Simulation summary

| Compound | Symmetry | System | Functional | Remark | Result | lab value |
|---|---|---|---|---|---|---|
| MgSbSe2I | C2/m | - | AK13 | - | calculated band gap E<sub>g</sub> 1.89 eV | - |
| AgCuGa<sub>2</sub>Te<sub>3</sub>S | Cm | +3% biaxial strain in the (001) plane | BEEF-vdW | - | cell volume per atom 28.7 Å³ per atom | - |
| ordered NbAs<sub>0.5</sub>P<sub>0.5</sub> | Pc | +1.8% shear strain between [100] and [010] | PET-OMat-S+D3(BJ) (machine-learned potential) | without LO-TO splitting | highest Γ-point phonon frequency 376 cm⁻¹ | - |
| ordered Mg<sub>0.25</sub>Hg<sub>0.75</sub>O | Pmmm | - | DFT-HSE06 | - | calculated band gap E<sub>g</sub> 0.00 eV | - |
| FeCo2Ga | Fm-3m | +1.5% uniaxial strain along [111], other dimensions held | rSCAN | - | net magnetization 1.30 μ_B/atom | unstrained FeCo2Ga (Fm-3m): saturation moment per atom = 1.26 μB |
| V2O5 | P-1 | +2% uniaxial strain along [100], other dimensions held | rVV10 | without LO-TO splitting | highest Γ-point phonon frequency 983 cm⁻¹ | unstrained V2O5 (Pmmn): highest zone-centre phonon = 992 cm⁻¹ (Raman spectroscopy) |
| FeIr<sub>2</sub>Rh<sub>2</sub> | Cm | - | DFT-r2SCAN | not the ground state | mean bond length at the Ir site for 12-fold coordination 2.685 Å; mean bond length at the Rh site for 12-fold coordination 2.688 Å | - |
| Ti<sub>4</sub>NbWAl<sub>6</sub> | C2/m | - | r2SCAN-L | - | calculated band gap E<sub>g</sub> 0.00 eV | - |